Computed values

PBEsol gives AsGa<sub>4</sub>N<sub>3</sub> (No. 156) a D(E) averaged from about 0.4 eV below to about 0.4 eV above E<sub>F</sub> of 0.128 states/eV per atom.

r2SCAN predicts that a neutral Si-on-Cr antisite in a sheet of CrSiTe3 (30-atom cell) has a work function Φ of 4.64 eV.

LDA gives 2H β-GaSe a hole effective mass (harmonic mean over directions) of 0.202 mₑ. Experiment gives it a hole mass of 0.2 m_e (hexagonal, along c).

r2SCAN gives nickel-site silver in CoNiSn<sub>4</sub> (No. 123) (1 in every 4 substituted) a D(E) averaged from about 0.4 eV below to about 0.4 eV above E<sub>F</sub> of 0.382 states/eV per atom.

PET-OMAD-S (machine-learned potential) predicts that a SnTi<sub>3</sub>(111) slab (No. 221) (film 7.2 angstroms in thickness) has a surface energy per unit area of 1.54 J/m2.

PBE gives AsGa<sub>4</sub>P<sub>2</sub>Sb (No. 160) a cell volume per atom of 23.7 Å3/atom.

PW91 gives the (110) surface of ScNbGa2 (P4/mmm) (6.1 Å film) a D(E) averaged from about 0.2 eV below to about 0.2 eV above E<sub>F</sub> of 0.881 states/eV per atom.

PBE+D3(BJ) gives a nanosheet of B<sub>4</sub>N<sub>3</sub>P (No. 166) (3L) (remark: doubtful) an IP of 5.76 eV.

PBEsol predicts that a Hf<sub>5</sub>N<sub>6</sub>Zr(100) slab (No. 12) (film 6.8 angstroms in thickness) has a surface energy per unit area of 1.69 J/m2.

PBEsol predicts that tetragonal O<sub>3</sub>SrTi (No. 140) has a cell volume per atom of 11.8 Å3/atom. In the lab, O3SrTi (I4/mcm) shows a volume of 11.84 Å³/atom (diffraction).

PBEsol gives L12 Fe<sub>3</sub>Pt (No. 221) an a-axis length of 3.672 Å, a density of 12.16 g/cm3, a mean distance to the closest neighbouring atom of 2.597 Å and a separation of the closest pair of atoms of 2.597 Å. When it is measured, a = 3.727 Å (Cu3Au type (L1_2)).

r2SCAN predicts that phosphorus-site germanium (site 1 of 4) in P<sub>2</sub>PtSn<sub>3</sub> (No. 1) (with 8.33% germanium) has a D(E) averaged from about 0.4 eV below to about 0.4 eV above E<sub>F</sub> of 0.179 states/eV per atom.

SevenNet-l3i5 (machine-learned potential) gives CN<sub>2</sub>Ti<sub>2</sub>V (No. 156) (remark: without LO-TO splitting) a top zone-centre optical mode of 623 cm-1.

PBE gives a cubic InN(110) slab (film 7.1 angstroms in thickness) an IP of 5.27 eV.

rev-vdW-DF2 gives a nanosheet of S<sub>3</sub>Sb<sub>2</sub> (No. 166) (3L) an effective mass of electrons of 0.15 mₑ.

PBE+D3(BJ) predicts that a nanosheet of Br<sub>2</sub>I<sub>2</sub>PbSr (No. 12) (1L) has a mean distance to the closest neighbouring atom of 3.118 Å, a geometric thickness (center to center of the outermost atoms) of 3.863 Å, an a-axis length of 4.564 Å and a unit-cell parameter b of 7.865 Å.